Simulation summary

InZnBr3 (P1) by sX-LDA => theoretical widest band gap in the vicinity of the Fermi level 3.059 eV, theoretical electronic gap between occupied and empty levels 3.059 eV
antiferrodistortive strontium titanium oxide, iridium on the titanium site, 1 in every 8 substituted by HISS (remark: doubtful) => theoretical widest band gap in the vicinity of the Fermi level 2.072 eV [measured: undoped SrTiO3 (perovskite, I4/mcm): band gap = 3.26 eV (single crystal, 3 K, optical absorption)]